Calculated properties

As measured, BaSn5 (P6/mmm) has a Debye temperature of 182 K (roughly, from the low-temperature heat capacity, on a single crystal). BEEF-vdW gives BaSn$_{5}$ [P6/mmm] a longitudinal wave velocity v$_{l}$ of 2.78 km s⁻¹, a transverse sound velocity of 1.42 km s⁻¹ and a T$_{Debye}$ of 146 K.